At the PBE+D3(BJ) level, ordered W₀.₅Mo₀.₅O₂ (space group P6̄m2) shows a shear modulus (Hill average) of 59.11 GPa, a Young's modulus (Hill average) of 149.8 GPa, an elastic constant C11 of 505.5 GPa, an elastic constant C12 of 173.8 GPa and an elastic constant C13 of 9.95 GPa.
At the BLYP level, VLi₃S₄ (space group P4̄3m) shows a shear modulus (Hill average) of 6.37 GPa, a Young's modulus (Hill average) of 15.93 GPa, an elastic constant C11 of 27.99 GPa, an elastic constant C12 of 1.94 GPa and an elastic constant C44 of 3.77 GPa.
According to RPBE, ordered Cd₀.₂₅Mg₀.₇₅S₀.₅Se₀.₅ (space group P3m1) (at p = 8 GPa) has a shear modulus (Hill average) of 10.71 GPa, a Young's modulus (Hill average) of 30.69 GPa, an elastic constant C11 of 91.87 GPa, an elastic constant C12 of 72.91 GPa and an elastic constant C13 of 64.92 GPa.
At the MACE-MPA-0 (machine-learned potential) level, CaC2-type BaO₂ shows a shear modulus (Hill average) of 39.15 GPa, a Young's modulus (Hill average) of 101.6 GPa, an elastic constant C11 of 136.1 GPa, an elastic constant C12 of 60.32 GPa, an elastic constant C13 of 52.53 GPa and an elastic constant C33 of 151.8 GPa.
At the rigid-ion Morse (force field) level, TiSiO₄ (space group Cmmm) shows a shear modulus (Hill average) of 128.7 GPa and a Young's modulus (Hill average) of 332.9 GPa.
At the MACE-MPA-0+D3(BJ) (machine-learned potential) level, AlGaS₃ (space group C2/m) shows a shear modulus (Hill average) of 39.76 GPa and a Young's modulus (Hill average) of 103.1 GPa.
According to PET-OMat-S (machine-learned potential), cubic TiSrO₃ has a shear modulus (Hill average) of 107.5 GPa, a Young's modulus (Hill average) of 266.0 GPa, an elastic constant C11 of 311.6 GPa, an elastic constant C12 of 97.56 GPa, an elastic constant C44 of 107.8 GPa and a Poisson's ratio (Hill average) of 0.237. Experiment gives it a shear modulus of 116.78 GPa (perovskite, 298 K, Hill average of single-crystal elastic constants, ultrasonic pulse), a Young's modulus of 285 GPa, a C11 of 311.6 GPa (cubic perovskite, single crystal, 295 K, resonant ultrasound spectroscopy), a C12 of 102.5 GPa (cubic perovskite, single crystal, 295 K), a C44 of 123.6 GPa (single crystal, 293 K, ultrasonic) and a Poisson's ratio of 0.226 (perovskite, cubic, 298 K, Hill average of single-crystal constants, ultrasonic pulse).
According to PET-OMAD-S (machine-learned potential), Ag has a shear modulus (Hill average) of 40.62 GPa, a Young's modulus (Hill average) of 108.8 GPa, an elastic constant C11 of 148.2 GPa, an elastic constant C12 of 94.59 GPa, an elastic constant C44 of 53.70 GPa and a Poisson's ratio (Hill average) of 0.339. When it is measured, the shear modulus is 29.5 GPa, the Young's modulus is 78 GPa, the C11 is 120 GPa (fcc, single crystal, 298 K), the C12 is 93.7 GPa (single crystal, 300 K, adiabatic), the C44 is 46.12 GPa (300 K, adiabatic) and the Poisson's ratio is 0.37 (fcc, 298 K).
According to PET-MAD-S 1.6 (machine-learned potential), Nb₂TaHf₃C₆ (space group P3̄m1) has a shear modulus (Hill average) of 173.2 GPa, a Young's modulus (Hill average) of 421.8 GPa, an elastic constant C11 of 475.5 GPa, an elastic constant C12 of 120.1 GPa, an elastic constant C13 of 155.4 GPa and an elastic constant C33 of 428.2 GPa.
According to PET-OMat-S (machine-learned potential), ordered In₀.₄Ga₀.₆As₀.₄Sb₀.₆ (space group Cm) has a shear modulus (Hill average) of 25.51 GPa, a Young's modulus (Hill average) of 64.24 GPa, a Poisson's ratio (Hill average) of 0.259, a Vickers hardness (empirical estimate) of 3.853 GPa, a longitudinal speed of sound in a polycrystal of 3.841 km/s and a transverse speed of sound in a polycrystal of 2.191 km/s.
At the PBEsol level, Pt2NCl (space group P-4m2) shows a shear modulus (Hill average) of 28.86 GPa, a Young's modulus (Hill average) of 81.32 GPa, an elastic constant C11 of 197.9 GPa, an elastic constant C12 of 91.14 GPa, an elastic constant C13 of 136.3 GPa and an elastic constant C33 of 261.1 GPa.
At the MACE-MPA-0+D3(BJ) (machine-learned potential) level, BaSrHf2O6 (space group Fm-3m) shows a shear modulus (Hill average) of 102.2 GPa, a Young's modulus (Hill average) of 254.9 GPa, an elastic constant C11 of 332.9 GPa, an elastic constant C12 of 85.19 GPa, an elastic constant C44 of 89.93 GPa and a Poisson's ratio (Hill average) of 0.247.
At the SevenNet-0 (machine-learned potential) level, Ag2ClBr (space group R-3m) shows a shear modulus (Hill average) of 4.59 GPa, a Young's modulus (Hill average) of 13.28 GPa, an elastic constant C11 of 49.44 GPa, an elastic constant C12 of 39.52 GPa, an elastic constant C13 of 37.60 GPa and an elastic constant C33 of 47.63 GPa.
According to MACE-MPA-0 (machine-learned potential), ordered Hf₀.₅Zr₀.₅N (space group P4/nmm) has a shear modulus (Hill average) of 127.5 GPa, a Young's modulus (Hill average) of 329.4 GPa, an elastic constant C11 of 426.9 GPa, an elastic constant C12 of 215.9 GPa, an elastic constant C13 of 149.0 GPa and an elastic constant C33 of 492.1 GPa.
At the MACE-MPA-0 (machine-learned potential) level, Zr3Ge3N8 (space group R3) shows a shear modulus (Hill average) of 45.86 GPa, a Young's modulus (Hill average) of 121.1 GPa, an elastic constant C11 of 172.7 GPa, an elastic constant C12 of 69.48 GPa, an elastic constant C13 of 79.10 GPa and an elastic constant C33 of 221.6 GPa.
At the MACE-MPA-0+D3(BJ) (machine-learned potential) level, LiOH (space group R3m) shows a shear modulus (Hill average) of 31.86 GPa, a Young's modulus (Hill average) of 81.63 GPa and an energy relative to the Cmcm structure of -10.60 meV/atom.